## FeSi-type RuSi (P213), +3% uniaxial strain along [001]
GGA-PBEsol results
lowest optical phonon at the zone centre (negative if imaginary): 160.1 cm⁻¹

## AgBSe2 (Cc), at 4 GPa
PET-MAD-S 1.6 (machine-learned potential) results
lowest optical phonon at the zone centre (negative if imaginary): 33.90 cm⁻¹

## CdPbSe2 (Pmc2_1, orthorhombic)
HSE12s results
lowest optical phonon at the zone centre (negative if imaginary): 18.94 cm⁻¹

## CdP2 (Pna21), -1.5% uniaxial strain along [010], other dimensions held
GGA-PBEsol results
lowest optical phonon at the zone centre (negative if imaginary): 56.15 cm⁻¹
mean electronic relative permittivity: 10.05
long-wavelength refractive index (mean over directions): 3.171
experiment: unstrained CdP2 (P43212): refractive index 3.281 (single crystal, at 632.8 nm, along c, 293 K); unstrained CdP2 (tetragonal): electronic permittivity 8.1 (single crystal, in the basal plane, 300 K, infrared reflectivity oscillator fit)